ordered ZnTe0.75Se0.25 (P-43m), P interstitial (P_i) by r2SCAN+rVV10, against HSE06's band edges -> defect donor level below the conduction band edge 1.57 eV, acceptor level position above Ev 1.21 eV, distance of the deepest charge transition level from the closer band edge 0.87 eV
Ca3Fe4V6O24 (P-1) by r²SCAN -> net magnetization 0.00 μB per atom
hcp Tb, (0001) surface by r2SCAN+D4 -> surface energy per unit area 1.13 J m-2
NiZr2S4 (C2/m), (20-1) surface by r²SCAN -> surface energy per unit area 0.42 J m-2
LaMgPdSi2 (I-4m2) by r2SCAN+rVV10 -> K0 101 GPa
Ca3Si2O7 (P21/c), V on Si's site by the study of a defect (r2SCAN, along one configuration coordinate) -> full width at half-maximum (FWHM) of the defect-related PL band at 300 K 0.82 eV, Huang-Rhys factor of the defect 17.1
NdAlO3 perovskite (R-3c) by r²SCAN (remark: 4f levels left out) -> calculated band gap Eg 4.76 eV
Zn3As2O8 (Cmce) by a learned potential, on a structure that the potential relaxed and DFT didn't -> V_MLIP (MLIP-relaxed geometry, not DFT-relaxed) 10.78 A^3/atom, formation energy from a machine-learning potential on its own relaxed structure without DFT relaxation -1.682 eV per atom, MLIP energy above competing phases (MLIP-relaxed structure, no DFT relaxation) 18 meV/atom [measured: Zn3As2O8 (P21/c): volume = 11.87 Å³/atom (diffraction)]